Crystal	Space group	System	Method	Volume [Å³ per atom]	experimental value
ordered Si<sub>0.75</sub>Sn<sub>0.25</sub>	I4/mmm	-	CHGNet 0.3.0 (machine-learned potential)	19.1	-
Nb	Fddd	under 6 GPa pressure	hybrid DFT (HSE06)	17.6	Nb (Im-3m) at ambient pressure: volume = 17.98 Å³/atom (diffraction)